DFT results

Sn4PbSi3 in R3m
functional: hybrid DFT (HSE06)
average volume per atom: 29.7 Å³/atom

Al3PAs2 in Imm2
functional: DFT (r2SCAN)
static dielectric constant ε0: 10.0

F6 Pd1 Sn1 in R-3m, #166
functional: PET-MAD-S 1.6 (machine-learned potential)
average volume per atom: 12.8 Å³/atom

Li2BaMg2Ga2 in R-3m, on the lattice of Li2BaMg2Si2
functional: DFT (PBEsol)
ρph(300 K) in the ab plane: 42.73 μΩ·cm
e-ph resistivity at 300 K (I ∥ c): 120.2 μΩ·cm
e-ph coupling constant: 0.833
average distance an electron travels between collisions at 300 K: 3.457 nm

Ba2 Bi1 O6 Ta1 in R-3, #148, -2% isotropic strain within the (10-10) plane
functional: DFT (r2SCAN)
strain energy Es: 6.899 meV/atom
average in-plane stress (σxx + σyy)/2 (tensile > 0): -3.942 GPa

N4 Ti1 V2 Zr1 in Cmmm, #65
functional: PET-MAD-S 1.6 (machine-learned potential)
remark: not the ground state
softest optical mode frequency at q = 0 (negative if unstable): -178.1 cm⁻¹

Ag1 Al1 Se2 in P3m1, #156
functional: DFT-LDA
average volume per atom: 20.4 Å³/atom
measured: Ag1 Al1 Se2 (I-42d): volume = 23.83 Å³/atom (diffraction)

Br6 Li1 Rb2 Rh1 in P-3m1, #164, uniaxial [11-20] strain of +3%, laterally clamped
functional: hybrid DFT (HSE06)
calculated electronic band gap: 2.82 eV

InAlBAs3 in P3m1
functional: hybrid DFT (HSE06)
compression modulus: 76 GPa

Ti3AsN2 in P63/mmc, on the lattice of Ti3AuN2
functional: DFT (r2SCAN)
remark: doubtful: the average over energy may be far from the value at the Fermi level itself, and can even change the other way
density of states within about 0.4 eV of the Fermi energy: 0.616 states/eV per atom

Ge1 Mn1 Rh1 Ru1 in F-43m, #216
functional: HSE12
C44: 117.0 GPa
maximum spin magnetic moment on a single atom: 4.200 μ_B
Hill-averaged Poisson ratio: 0.281
vL (polycrystal): 6.013 km/s
S-wave velocity of the polycrystalline material: 3.319 km/s
Debye temperature derived from elastic moduli: 461.7 K

C1 Hf4 N3 in P-3m1, #164
functional: hybrid DFT (HSE06)
remark: doubtful: it includes the strain energy of another functional's geometry
heat of formation: -1.53 eV atom⁻¹